Simulation summary

Ge1 Mg8 O16 Si3 (Pm) by r2SCAN => volume 10.4 Å³/atom
CsGeBiI6 (P-31c) by MACE-MPA-0 (machine-learned potential) => formation energy -0.85 eV/atom
Cl6 In1 Rb1 Zn1 (P312) by optPBE-vdW => elastic constant C13 15.08 GPa, elastic constant C33 18.08 GPa, elastic constant C44 9.19 GPa, Poisson's ratio (Hill average) 0.332, longitudinal speed of sound in a polycrystal 3.213 km/s, transverse speed of sound in a polycrystal 1.613 km/s
C₁₂H₄I₄Te₂S₄ (P-1) by r2SCAN+D3(BJ) => mean electron effective mass 0.65 m_e
B1 Fe2 (I4/mcm), at 4.5 GPa by PBEsol+DMFT => largest lasting moment of a d shell in the paramagnet 0.807 μB, largest instantaneous moment of a d shell 1.905 μB, mass enhancement of the quasiparticles 2.023
C₈H₈N₂O₂ (C2/c), at 3 GPa by r2SCAN+D3(BJ) => volume 7.8 Å³/atom; vs lab value: C8H8N2O2 (C2/c) at ambient pressure: volume 9.38 Å³/atom (133 K, diffraction)
Sc5SiTe4 (I4/m), +1.5% biaxial strain in the (001) plane by r2SCAN+D3(BJ)-ATM+SOC => density of states within about 0.2 eV of the Fermi level 0.603 states/eV per atom
Lu2 S2 Te1 (P-3m1) by r2SCANh => computed smallest direct gap 3.166 eV
Mn1 Sb2 Y1 (P4/nmm) by PBEsol+SOC => net magnetic moment 0.00 μB/atom
Ba1 Cu1 P1 S4 (I-4) by PBEsol (remark: without LO-TO splitting) => highest zone-center phonon frequency 511 cm-1
Li2 Na1 Rh3 S6 (R-3) by HSE06 => lattice constant a 6.159 Å, lattice constant c 17.98 Å, density 4.537 g/cm³, mean distance to the nearest neighbour 2.455 Å, shortest distance from S to its first shell of neighbours 2.367 Å, longest distance from S to its first shell of neighbours 2.752 Å
F2 H1 Li1 (R-3m), +3% biaxial strain in the (11-20) plane by GW (G0W0 from PBEsol) => computed smallest direct gap 12.55 eV